C4H12Cl4FeN (Pma2): theory against experiment

Volume: calculated: r2SCAN+rVV10 12.4 Å³/atom | experiment: 13.50 Å³/atom (295 K, diffraction)